{"formula": "CaBe2N2", "sg": "I4/mcm", "xc": "r2SCAN+D4", "mean atomic volume [Å³ per atom]": 10, "measured": "volume = 10.64 Å³/atom (diffraction)"}
{"formula": "FeCoPd2Mn2Ni2", "sg": "P2/m", "xc": "PET-OMat-S (machine-learned potential)", "mean atomic volume [Å³ per atom]": 13}
{"formula": "SmRh", "sg": "Pm-3m", "xc": "HSE06 hybrid DFT", "mean atomic volume [Å³ per atom]": 22, "measured": "volume = 20.78 Å³/atom (diffraction)"}
{"formula": "Lu2O2Se", "sg": "P-3m1", "xc": "r2SCAN meta-GGA", "mean atomic volume [Å³ per atom]": 16}
{"formula": "Cu2CdTiSe2Te2", "sg": "Fmm2", "xc": "r2SCAN meta-GGA", "mean atomic volume [Å³ per atom]": 26}
{"formula": "Cs2AuCdO", "sg": "P21/m", "xc": "DFT (PBEsol)", "mean atomic volume [Å³ per atom]": 30}
{"formula": "Mn2Sn3O8", "sg": "C2/m", "xc": "r2SCAN meta-GGA", "mean atomic volume [Å³ per atom]": 13}
{"formula": "Pd2Cu7", "sg": "P-31m", "xc": "r2SCAN meta-GGA", "mean atomic volume [Å³ per atom]": 12}
{"formula": "In2GaTe3", "sg": "I4/mmm", "xc": "DFT (PBEsol)", "mean atomic volume [Å³ per atom]": 28}
{"formula": "Zr5TiSi4", "sg": "P4/m", "xc": "SG4", "mean atomic volume [Å³ per atom]": 18}
{"formula": "LuScCu2O2SeS", "sg": "Imm2", "xc": "SevenNet-0 (machine-learned potential)", "mean atomic volume [Å³ per atom]": 15}
{"formula": "Cu2SiS3", "sg": "Imm2", "xc": "HSE12", "mean atomic volume [Å³ per atom]": 18}
{"formula": "Ga2Al2AsSb3", "sg": "Cm", "xc": "DFT (PBEsol)", "mean atomic volume [Å³ per atom]": 27}
{"formula": "nickel(II) telluride", "sg": "I4/m", "xc": "DFT (PBEsol)", "mean atomic volume [Å³ per atom]": 19, "measured": "NiTe (P63/mmc): volume = 18.15 Å³/atom (diffraction)"}
{"formula": "Na4Cd4As3P", "sg": "P-43m", "xc": "DFT (PBEsol)", "mean atomic volume [Å³ per atom]": 23}
{"formula": "rock-salt dysprosium monosulfide", "xc": "DFT (PBEsol)", "remark": "not the ground state", "mean atomic volume [Å³ per atom]": 21}
{"formula": "Fe3Ge", "sg": "Fm-3m", "xc": "MS2", "remark": "doubtful: the cells may be in different spin or electronic states, so their differences needn't come from the stated change", "mean atomic volume [Å³ per atom]": 11, "measured": "Fe3Ge (P63/mmc): volume = 12.21 Å³/atom (diffraction)"}
{"formula": "CaPbSn2Te3S", "sg": "C2/m", "xc": "r2SCAN meta-GGA", "mean atomic volume [Å³ per atom]": 32}
{"formula": "IrRh5Pt2Al8", "sg": "Fmmm", "xc": "r2SCAN meta-GGA", "mean atomic volume [Å³ per atom]": 14}
{"formula": "ZrP2O7", "sg": "Pnnm", "xc": "HSE06 hybrid DFT", "mean atomic volume [Å³ per atom]": 16, "measured": "ZrP2O7 (Pbca): volume = 14.01 Å³/atom (diffraction)"}
{"formula": "Ba2HfO4", "sg": "I4/mmm", "xc": "DFT (PBEsol)", "mean atomic volume [Å³ per atom]": 16}
{"formula": "KZnP", "sg": "P63/mmc", "xc": "r2SCAN meta-GGA", "mean atomic volume [Å³ per atom]": 24, "measured": "volume = 24.48 Å³/atom (diffraction)"}
{"formula": "In4AlP3As2", "sg": "I-4m2", "xc": "PET-OMAD-S (machine-learned potential)", "mean atomic volume [Å³ per atom]": 25}
{"formula": "Nb4CrN5", "sg": "I4/m", "xc": "DFT (PBEsol)", "mean atomic volume [Å³ per atom]": 10}
{"formula": "Ga2AlP3", "sg": "C2", "xc": "r2SCAN meta-GGA", "mean atomic volume [Å³ per atom]": 20}
{"formula": "EuHfS3", "sg": "Pnma", "xc": "PET-OMat-S (machine-learned potential)", "mean atomic volume [Å³ per atom]": 23}
{"formula": "YFeI", "sg": "C2/m", "xc": "rev-vdW-DF2", "mean atomic volume [Å³ per atom]": 26}
{"formula": "Li4Si2TeSe4S", "sg": "Cm", "xc": "WC", "mean atomic volume [Å³ per atom]": 23}
{"formula": "W6Ag", "sg": "C2/m", "xc": "PET-OMat-S (machine-learned potential)", "mean atomic volume [Å³ per atom]": 16}
{"formula": "NbCr7", "sg": "C2/m", "xc": "DFT (PBEsol)", "mean atomic volume [Å³ per atom]": 12}
{"formula": "Sr3CaZr4O12", "sg": "P-42m", "xc": "rigid-ion Morse (force field)", "mean atomic volume [Å³ per atom]": 14}
{"formula": "Y2Co2In", "sg": "C2/c", "xc": "MACE-MPA-0 (machine-learned potential)", "mean atomic volume [Å³ per atom]": 20}